Simulation summary

At the MACE-MPA-0 (machine-learned potential) level, CoTi5 (#65) (remark: without LO-TO splitting) shows a highest phonon wavenumber at q = 0 (without LO–TO splitting) of 207 1/cm.
At the GFN1-xTB (tight binding) level, 3R-MoSe2 (#160) (remark: doubtful: it relaxed to a cell whose proportions differ from the given one's by over 8%; without LO-TO splitting) shows a highest phonon wavenumber at q = 0 (without LO–TO splitting) of 290 1/cm. When MoSe2 (2H, P63/mmc) is measured, the highest zone-centre phonon is 353 cm⁻¹ (few layers, film, 2 layers, 300 K, confocal Raman).